DFT results

Ba₂AlSi₃ (Imm2)
functional: DFT (PBEsol)
calculated band gap: 0.00 eV

Mo₃P (trimolybdenum phosphide) (Pm3̄n), same cell size and shape as V₃P
functional: DFT (PBEsol)
calculated band gap: 0.00 eV
experiment: unstrained Mo3P (I-42m): band gap = 0 eV (a metal, no gap)

Cd₂HgS₂Te (Imm2)
functional: DFT (PBEsol)
calculated band gap: 0.00 eV

ordered PbS₀.₅Te₀.₅ (R3̄m), under 2 GPa pressure
functional: hybrid DFT (HSE06)
calculated band gap: 0.83 eV

Au₃Cu₂In (P6̄m2), same cell size and shape as Au₃Ag₂In
functional: AM05
calculated band gap: 0.00 eV

MgTe (magnesium telluride) (Fm3̄m), under 2 GPa pressure
functional: MN12-SX
calculated band gap: 1.70 eV
experiment: MgTe (phase not stated) at ambient pressure: band gap = 3.5 eV (approximate)

BaPtH₂ (R3̄m)
functional: WC
calculated band gap: 1.48 eV

Cs₂Li₂HfSe₄ (C222)
functional: hybrid DFT (HSE06)
calculated band gap: 3.48 eV

chalcostibite CuSbS2 (Pnma), -2.4% biaxial strain in the (001) plane
functional: DD-r²SCANH
calculated band gap: 1.66 eV
experiment: unstrained CuSbS2 (Pnma): band gap = 1.5 eV (approximate)

BaS₂ (barium disulfide) (I4/mcm)
functional: HSE12
calculated band gap: 2.69 eV
experiment: BaS2 (C2/c): optical gap = 2.7 eV (give or take 0.1, taken as an indirect gap, at room temperature, from a Tauc plot of transmittance, on a polycrystalline film)

dehydroxylated pyrophyllite (Al2Si4O11) (P-1), +0.75% uniaxial strain along [010]
functional: DD-r²SCANH
calculated band gap: 8.80 eV

ordered MgS₀.₅Se₀.₂₅Te₀.₂₅ (R3m)
functional: hybrid DFT (HSE06)
calculated band gap: 2.24 eV